First-principles data

| Compound | Symmetry | Case | Functional | Remark | Electron affinity [eV] | observed |
|---|---|---|---|---|---|---|
| beta-lithium sulfate(100) | - | slab thickness = 8.1 Å | SCAN | - | 0.88 | - |
| wurtzite indium antimonide(11-20) | - | slab thickness = 4.7 Å | GGA-PBEsol | - | 3.67 | InSb (cubic, F-43m): electron affinity 4.59 eV |
| LiGaS2 | I-42d | (110) surface, 6.0 Å film | optB88-vdW | - | 3.51 | - |
| Ga2AlAs3(100) | Imm2, no. 44 | slab thickness = 10.2 Å | PBE0@PBE | - | 3.60 | - |
| CrAlO2Cl2 | Pmm2, no. 25 | free-standing 2D crystal, 2-layer slab | rev-vdW-DF2 | doubtful | 5.12 | - |
| Al5InN6(10-10) | P31m, no. 157 | slab thickness = 14.4 Å | r²SCAN | - | 3.34 | - |
| β-indium monoselenide | P63/mmc, no. 194 | free-standing 2D crystal, 2-layer slab | PBE+D3(BJ) | - | 4.55 | InSe (layered, R3m): electron affinity 4.45 eV (few layers) |
| β-tellurium trioxide(11-20) | - | slab thickness = 10.1 Å | PBE+D4 | - | 8.51 | - |
| GST124 | R3m, no. 160 | free-standing 2D crystal, 1 monolayer | rev-vdW-DF2 | doubtful | 4.94 | - |
| BiSb3Se4Te2 | - | free-standing 2D crystal | GGA-PBE | - | 4.81 | - |
| Na2BrF(110) | P4/mmm, no. 123 | slab thickness = 14.0 Å | GGA-PBE | - | 2.07 | - |
| 4H-zinc sulfide(10-10) | P63mc, no. 186 | slab thickness = 13.3 Å | GGA-PBE | - | 3.99 | ZnS (phase not stated): electron affinity 3.9 eV (300 K) |
| InAl2P3 | - | thin film exposing the (010) face, roughly 12 Å in thickness, a {110} face of the cubic parent, outermost phosphorus substituted with antimony | HSE06@PBE | - | 3.91 | - |
| InAlCTe(11-20) | R3m, no. 160 | slab thickness = 7.7 Å | GGA-PBEsol | - | 3.95 | - |
| indium phosphide | - | thin film exposing the (110) face, thickness of about 8 Å, with substitution of the outermost P by Sb | BLYP | - | 3.20 | - |
| zinc-blende cadmium selenide(110) | - | slab thickness = 11.0 Å | r²SCAN | - | 4.29 | CdSe (P63mc): electron affinity 4.95 eV (approximate value) |